At the PET-OMAD-S (machine-learned potential) level, YSc3Al2N6 in Cm shows a volume of 11 Å³/atom.

At the MACE-MPA-0 (machine-learned potential) level, BaAl2PbO6 in P4/mmm shows a volume of 12 Å³/atom.

According to MACE-MPA-0 (machine-learned potential), NaAuTe in P63/mmc has a volume of 28 Å³/atom. Experimentally, NaAuTe (P63/mmc) has a volume of 25.54 Å³/atom (diffraction).

According to DFT (PBEsol), NiCuAl in P3m1 (+3.6% (10-10) biaxial strain) has a volume of 13 Å³/atom.

According to MACE-MPA-0+D3(BJ) (machine-learned potential), cubic silver(I) oxide (+0.8% (001) biaxial strain) has a volume of 18 Å³/atom. Experiment gives unstrained Ag2O (Pn-3m) a volume of 17.98 Å³/atom (diffraction).

At the MACE-MPA-0+D3(BJ) (machine-learned potential) level, AuCu7O4 in P2/m (remark: doubtful: it relaxed to a cell whose proportions differ from the given one's by over 8%) shows a volume of 13 Å³/atom.

According to DFT (PBEsol), CoAuCu2Sn4 in P2/m (-3% (001) biaxial strain) has a volume of 18 Å³/atom.

According to AM05, NbTiCN in R3m has a volume of 10 Å³/atom.

According to DFT (PBEsol), YPb3 in Pm-3m has a volume of 28 Å³/atom. Experimentally, it has a volume of 28.05 Å³/atom (diffraction).

According to DFT (PBEsol), TiPtSi4 in Amm2 has a volume of 14 Å³/atom.

At the DFT (PBE) level, SrSnZr2O6 in P4/mmm shows a volume of 15 Å³/atom.

At the DFT (PBE) level, β-titanium shows a volume of 17 Å³/atom. In experiments on it, the volume is 17.68 Å³/atom (298 K, diffraction).

At the PET-OMat-S (machine-learned potential) level, ordered MgS0.5Se0.25Te0.25 in P3m1 shows a volume of 27 Å³/atom.

At the PET-OMat-S (machine-learned potential) level, Ba2Fe2OS2F2 in I4/mmm (uniaxial [001] strain of -2.4%) shows a volume of 19 Å³/atom. Experimentally, unstrained Ba2Fe2OS2F2 (I4/mmm) has a volume of 18.03 Å³/atom (diffraction).

According to PET-OMat-S+D3(BJ) (machine-learned potential), high tridymite (silicon dioxide) has a volume of 17 Å³/atom. In the lab, it shows a volume of 15.23 Å³/atom (diffraction).

According to DFT (PBE), LiCuZrS3 in Cmcm has a volume of 18 Å³/atom.

At the DFT (PBEsol) level, MgSnPAs in R3m shows a volume of 26 Å³/atom.

According to PW91+U, ordered Mg0.5Zn0.5S0.5Se0.5 in Pmm2 has a volume of 23 Å³/atom.

According to DFT (PBEsol), ordered SrZr0.5Ti0.5O3 in P4/mmm has a volume of 13 Å³/atom.

According to r2SCAN meta-GGA, PbCdTe2 in I4/mcm (at 3 GPa) has a volume of 29 Å³/atom.

According to TPSS, CuPt-type In0.5Al0.5P (-3% (0001) biaxial strain) has a volume of 22 Å³/atom.

According to PBE+D3(BJ), AlInGa4As6 in Cm has a volume of 24 Å³/atom.

At the DFT (PBEsol) level, Hf3Si4Ge7 in Cm shows a volume of 19 Å³/atom.

At the PET-OMat-S (machine-learned potential) level, ordered W0.5Mo0.5 in Ama2 shows a volume of 16 Å³/atom.